DFT results

NaNiO2 (space group P21/c) (+1.5% shear strain between [100] and [010]) was studied in GAM, where its density of states within about 0.2 eV of the Fermi level equals 0.220 states/eV per atom, its spin polarisation near the Fermi level equals 99.27 % and its largest spin moment on one atom equals 0.702 μB. When unstrained NaNiO2 (monoclinic Jahn-Teller distorted layered structure, C2/m) is measured, the ordered moment is 1 μB (powder, for Ni, neutron diffraction). Within HSE06 hybrid DFT, Al4Se3Po2 (space group C2/m) is found to have a volume of 23 Å³/atom. Within r2SCAN meta-GGA, ZrIr2Li (space group P4/mmm) is found to have a phonon-limited resistivity at 300 K of 21 μΩ cm. Within r2SCAN meta-GGA, rhombohedral aluminum carbide is found to have a lowest optical phonon at the zone centre (negative if imaginary) of 180.3 cm⁻¹, a mean lattice thermal conductivity at 300 K of 28.44 W/(m K), a lattice thermal conductivity across the c axis at 300 K of 28.93 W/(m K), a lattice thermal conductivity along the c axis at 300 K of 27.45 W/(m K) and a mean lattice thermal conductivity at 300 K with a single isotope of each element of 28.49 W/(m K). Within r2SCAN+D3(BJ), Hf2SnS2Se4 (space group P3m1) (+3% biaxial strain in the (0001) plane) is found to have a lowest optical phonon at the zone centre (negative if imaginary) of 17.08 cm⁻¹. CaCd2ZnS4 (space group R3m) was studied in r2SCAN meta-GGA, where its calculated band gap equals 1.9 eV. Within revTPSS, YRu2RhB2 (space group Cmmm) (remark: doubtful: it includes the strain energy of another functional's geometry) is found to have an energy of formation of -0.6 eV/atom. Within r2SCAN meta-GGA, NbIr (space group P2/m) is found to have a density of 14.89 g/cm³, a mean distance to the nearest neighbour of 2.760 Å, a lattice constant a of 4.879 Å, a lattice constant b of 2.844 Å, a lattice constant c of 7.112 Å and a β of the conventional cell of 104.8 °. In experiments on NbIr (L1_0, P4/mmm), the density is 15.2 g/cm³. ZnNi2V2O8 (space group Cmce) was studied in DFT (PBEsol), where its bulk modulus equals 139 GPa. Within rVV10, TaCo2B4 (space group Immm) is found to have a density of states within about 0.2 eV of the Fermi level of 0.280 states/eV per atom. NaCu2VSe4 (space group P-42m) was studied in r2SCAN+SOC, where its energy of formation equals -0.7 eV/atom. ordered Si1.5Ge0.5C3 (space group Cm) (-1.5% biaxial strain parallel to (100)) was studied in LAK, where its calculated smallest direct gap equals 1.645 eV. Li2CdSiS2Te2 (space group Fmm2) was studied in SevenNet-0+D3(BJ) (machine-learned potential), where its volume equals 24 Å³/atom. Within MACE-MPA-0 (machine-learned potential), Sr2Al2O5 (space group C2/m) is found to have a volume of 13 Å³/atom. Within optB88-vdW, BiSbSeTe2 (space group P2/m) is found to have a shear modulus (Hill average) of 18.23 GPa, a Young's modulus (Hill average) of 45.49 GPa, a highest zone-centre vibration of the computed cell of 161.1 cm⁻¹, an energy of mixing from Sb2SeTe2 and Bi2SeTe2 in the R-3m structure of 1.548 meV/atom and a Poisson's ratio (Hill average) of 0.248. NaMgAsO4 (space group I-4) was studied in HSE06+BSE, where its binding energy of the lowest direct exciton equals 1.789 eV, its energy of the lowest bright exciton equals 5.082 eV and its refractive index at 589 nm with excitons equals 1.662. CaC2N2Se2 (space group C2/c) (+1.2% uniaxial strain along [010]) was studied in HSE06 hybrid DFT (remark: without LO-TO splitting), where its top optical phonon equals 2124 cm-1. Within HSE06 hybrid DFT, Sn3InO (space group Pm-3m) (+1% biaxial strain in the (001) plane) is found to have a volume of 23 Å³/atom. In4NAs2P (space group R3m) was studied in r2SCAN meta-GGA, where its calculated band gap equals 0.0 eV. LaHI2 (space group R3m) was studied in rVV10 (remark: without LO-TO splitting), where its top optical phonon equals 869 cm-1. Within DFT (PBEsol), La6LuScO2 (space group Fm-3m) is found to have a lowest optical phonon at the zone centre (negative if imaginary) of 47.87 cm⁻¹. Cs2H2FI3 (space group Fmm2) was studied in vdW-DF3-opt2, where its energy of formation equals -1.4 eV/atom. Within DFT-LDA, Pb4MgTeSe4 (space group I4/m) is found to have a mean electron mass of 0.17 m_e. FeGa2O4 (space group P-3m1) was studied in HSE06 hybrid DFT, where its net moment equals 0.6 μB/atom.